When a neutral silicon vacancy (next to 2 Si and 2 Sn) in orthorhombic SnSi3 in Cmcm, No. 63 (Si-rich environment, 32 atoms per supercell) is calculated with DFT (r2SCAN), the defect formation enthalpy ΔH_f is 2.41 eV.

When the (11-20) surface of InAlBi2 in R-3m (6.4 Å film) is calculated with DFT (PBE), the calculated band-gap energy is 0.00 eV.

We ran MACE-MPA-0 (machine-learned potential) on a nanosheet of monoclinic Hf3ZrSe7Te in Cm, No. 8 (1L) (remark: doubtful: it includes the strain energy of another functional's geometry) and found that its enthalpy of formation is -1.29 eV/atom.

We ran PW91 on a neutral Ta-on-Nb antisite in TaNbO5 in Pmc21 (28-atom cell, from the pure elements) (remark: doubtful: it includes the strain energy of another functional's geometry) and found that its defect formation enthalpy ΔH_f is -0.65 eV.

We ran DFT (PBE) on RhCo in R-3m and found that its enthalpy of formation is 0.07 eV/atom.

We ran DFT (PBE) on KAgCu6O4 in R-3m and found that its hole effective mass m_h* harmonically averaged over directions is 0.897 m_0.

When cubic SnGe3Se4 in Pm-3m, No. 221 is calculated with hybrid DFT (HSE06), the calculated band-gap energy is 0.00 eV.

We ran MACE-MPA-0 (machine-learned potential) on MgZn4S5 in I-4 and found that its bulk modulus B is 68 GPa.

When CSi2N4 in P21/m is calculated with non-SCC DFTB (tight binding), the V/N is 9.0 Å³/atom.

We ran PET-OMAD-S (machine-learned potential) on germanium replacing gallium (site 1 of 2) in D022 TaGa3 (1 in every 27 substituted) and found that its substitution energy E_sub is 0.51 eV.

When a (100)-oriented η2-AlCu surface (film 10.9 angstroms in thickness) is calculated with DFT (r2SCAN) (remark: doubtful), the average DOS within approximately ±0.2 eV of the Fermi level is 0.343 states/eV per atom.

We ran DFT (PBE) on a neutral silicon vacancy (site 7 of 10) in trigonal GeSi5 in P3m1, No. 156 (Ge-rich environment, 36 atoms per supercell) and found that its defect formation enthalpy ΔH_f is 3.37 eV.

We ran DFT (PBE) on a (010)-oriented orthorhombic ZrO2 surface in Pnma, No. 62 (film 6.8 angstroms in thickness) and found that its calculated direct gap E_g,dir is 3.562 eV. In experiments on bulk ZrO2 (monoclinic, P21/c), the smallest direct gap is 5.3 eV (electron energy loss spectroscopy).

We ran DFT (PBE) on phosphorus replacing silicon (site 2 of 4) in monoclinic SnSi4 in C2/m, No. 12 (1 in every 24 substituted) and found that its length of lattice vector a is 7.005 angstrom, its b is 4.024 angstrom, its cell parameter along the c axis is 16.57 angstrom, its avg. dopant–NN distance (4 neighbors) is 2.409 angstrom and its ΔV/V (per-atom volumes) is -0.480 %.

We ran DFT (r2SCAN) on a (11-20)-oriented rhombohedral BaSrO2 surface in R-3m, No. 166 (film 7.6 angstroms in thickness) and found that its ionization energy is 3.01 eV.

When tetragonal Fe6PtSi in P4/mmm, No. 123 is calculated with DFT (r2SCAN), the magnetic moment is 2.02 μB/atom.

We ran DFT (PBE) on triclinic SnGeSi2O8 in P1, No. 1 and found that its m_e* is 0.68 m_0.

We ran DFT (PBEsol) on a (11-20)-oriented trigonal PdNiIn3 surface in P3m1, No. 156 (film 8.9 angstroms in thickness) and found that its surface energy σ is 1.04 J/m².

When a neutral copper vacancy in C15b MgCu4Sn (calculated in a cell of 24 atoms) is calculated with LAK, the average DOS within approximately ±0.4 eV of the Fermi level is 0.274 states/eV per atom.

We ran DFT (r2SCAN) on a film, in (110) orientation, of SnPbS2 (thickness ≈ 12 Å, indexed as {100} in the underlying cubic cell, Mg substituted for the outermost Pb) and found that its E_vac − E_CBM is 3.05 eV.

We ran mBJ on silicon replacing aluminum in monoclinic ScAlN2 in C2/m, No. 12 (+1% (001) biaxial strain ({311} of the parent cubic lattice), 1 out of 8 replaced) and found that its calculated widest band gap in the vicinity of the Fermi level is 1.746 eV and its calculated gap between the highest occupied and lowest unoccupied levels is 0.000 eV.

We ran MACE-MPA-0+D3(BJ) (machine-learned potential) on β-Li3PO4 in Pmn21, No. 31 and found that its V/N is 9.7 Å³/atom. Experimentally, Li3PO4 (Pmn21) has a volume of 9.72 Å³/atom (diffraction).

When fluorine replacing oxygen (next to 1 In) in tetragonal Ba3In2O6 in I4/mmm, No. 139 (dopant: F, 8.33%) is calculated with DFT (PBE), the calculated gap between the highest occupied and lowest unoccupied levels is 0.000 eV.

When hexagonal RbMgCl3 in P63/mmc, No. 194 is calculated with DFT (PBE), the enthalpy of formation is -1.97 eV/atom.

We ran DFT (PBEsol) on a (100)-oriented tetragonal GeSc2Te4 surface in I-4m2, No. 119 (film 8.7 angstroms in thickness) and found that its mean nearest-neighbor separation is 2.789 angstrom, its height difference between the highest and lowest nuclei in the film is 6.743 angstrom and its shortest nearest-neighbor distance is 2.710 angstrom.

When the (11-20) surface of TlYS2 in R-3m (4.0 Å film) is calculated with HSE06@PBE, the ionization energy is 6.03 eV.

We ran DFT (PBE) on tetragonal SrCo2As2 in I4/mmm, No. 139 and found that its average DOS within approximately ±0.4 eV of the Fermi level is 0.692 states/eV per atom, its spin polarisation in the vicinity of the Fermi level is 19.52 % and its highest spin magnetic moment among all atomic sites is 0.508 μB.

We ran DFT (LDA) on a (100)-oriented rutile VO2 surface (film 9.2 angstroms in thickness) and found that its average DOS within approximately ±0.2 eV of the Fermi level is 0.465 states/eV per atom, its spin polarisation in the vicinity of the Fermi level is 78.86 % and its highest spin magnetic moment among all atomic sites is 1.313 μB.

When a (110)-oriented tetragonal GeSiO4 surface in I41md, No. 109 (film 8.6 angstroms in thickness) is calculated with DFT (PBEsol), the calculated direct gap E_g,dir is 2.982 eV.

We ran r2SCAN+D4 on a nanosheet of monoclinic Bi4S3Te3 in C2/m, No. 12 (2 ML) and found that its E_vac − E_CBM is 4.95 eV.

We ran r2SCAN+D3(BJ)-ATM on a (001)-oriented orthorhombic HfTiN2 surface in Pmmn, No. 59 (film 5.3 angstroms in thickness) and found that its average DOS within approximately ±0.2 eV of the Fermi level is 0.337 states/eV per atom.

When a nanosheet of monoclinic As4P3I3 in Cm, No. 8 (2 ML) is calculated with HSEsol (remark: doubtful: the step to a band edge, which was taken from another method's bands, may not hold here), the calculated band-gap energy is 0.19 eV.